First-principles data

Calculations on a Hg-for-Cu substitution (Hg_Cu) in Rb2Cu2TiS4 (space group P42/mcm) (1 in 8) with PBEsol yield a calculated largest energy gap near the Fermi level of 1.104 eV and a calculated E_LUMO − E_HOMO of 0.000 eV. Experiment gives undoped Rb2Cu2TiS4 (P42/mcm) a band gap of 2.19 eV (optical absorption).
With r2SCAN+D4, we obtain for a Sb-for-S substitution (Sb_S) (site 3 of 4) in Zn8S4Se3Te (space group P3m1) (1 in 12) (remark: doubtful: the moment doesn't fit the electron count, so bands are partly filled on this k-mesh) a calculated largest energy gap near the Fermi level of 1.150 eV and a calculated E_LUMO − E_HOMO of 0.000 eV.
Calculations on neutral interstitial Zn (Zn_i) in Zn3STe2 (space group C222) (24-atom cell) with HSE06 yield a calculated largest energy gap near the Fermi level of 0.851 eV and a calculated E_LUMO − E_HOMO of 0.851 eV.
Calculations on Ru substituting for Cu in Cu2ZnSnSe4 (space group I-42m) (1 in 8) with HSE06 yield a calculated largest energy gap near the Fermi level of 0.211 eV, a calculated E_LUMO − E_HOMO of 0.211 eV, a net spin magnetisation per cell of 3 μB and a largest atomic spin magnetic moment of 2.033 μB. As measured, undoped Cu2ZnSnSe4 (I-4) has a band gap of 0.96 eV (300 K, direct, optical absorption).